DFT results

At the r2SCAN+rVV10 level, C4H4N6S4Zn (space group P212121) shows a volume of 13.1 Å³ per atom. As measured, it has a volume of 13.62 Å³/atom (293 K, diffraction).
At the r²SCAN level, Tl2BaTa2O7 (space group I4/mmm, No. 139) shows a volume of 15.5 Å³ per atom.
At the r²SCAN level, Ti5VRh4 (space group P4/mmm) shows a volume of 14.8 Å³ per atom.
According to r²SCAN, Y2ScCu4Ge4 (space group Immm, No. 71) has a volume of 16.9 Å³ per atom.